| Crystal | Symmetry | Case | Theory | Remark | Result | measured |
|---|---|---|---|---|---|---|
| monoclinic ordered In₀.₄Ga₀.₆P | No. 8 | - | DFT-PBE | - | theoretical maximum gap around the Fermi energy 0.887 eV; theoretical occupied-unoccupied gap 0.887 eV | In0.4Ga0.6P (alloy, F-43m): band gap = 1.85 eV (approximate, 30-35 nm film made by In ion implantation into GaP(111) and annealing) |
| magnesite (MgCO3) | R-3c | - | DFT-PBE | - | theoretical maximum gap around the Fermi energy 4.969 eV; theoretical occupied-unoccupied gap 4.969 eV | - |
| trigonal ordered AlSe₀.₇₅S₀.₂₅ | No. 156 | neutral Cuᵢ defect, 32-atom cell | PBE+D3 | - | theoretical maximum gap around the Fermi energy 0.728 eV; theoretical occupied-unoccupied gap 0.000 eV | - |
| trigonal Ge₂Sc₂Te₅ | No. 164 | P_Te defect (next to 3 Sc), 1 in 20 | rev-vdW-DF2 | - | theoretical maximum gap around the Fermi energy 0.625 eV; theoretical occupied-unoccupied gap 0.000 eV | - |
| Sn4S5Se2Te | Cm | I substituting for Se, 1 in 4 | r²SCAN+rVV10 | - | theoretical maximum gap around the Fermi energy 0.312 eV; theoretical occupied-unoccupied gap 0.000 eV | - |
| WMoS2Se2 | P3m1 | Bi substituting for Se (site 1 of 4), 1 in 12 | HSEsol | doubtful: the moment doesn't fit the electron count, so bands are partly filled on this k-mesh | theoretical maximum gap around the Fermi energy 0.534 eV; theoretical occupied-unoccupied gap 0.000 eV; net spin magnetic moment per cell 0.504 μ_B; highest spin moment of any atom 0.097 μ_B | WMoS2Se2 (alloy, P63/mmc): optical gap = 1.74 eV (nanostructure, UV-Vis absorbance) |
| tetragonal Sn₃N₄ (tin(IV) nitride) | No. 141 | Ce_Sn defect (6-fold site), 1 in 12 | DFT-PBEsol | - | theoretical maximum gap around the Fermi energy 0.228 eV; theoretical occupied-unoccupied gap 0.228 eV | undoped Sn3N4 (γ, spinel, Fd-3m): band gap = 1.55 eV |
| WSe₂ (tungsten(IV) selenide) | - | sheet | DFT-PBE | - | theoretical maximum gap around the Fermi energy 1.746 eV; theoretical occupied-unoccupied gap 1.746 eV | - |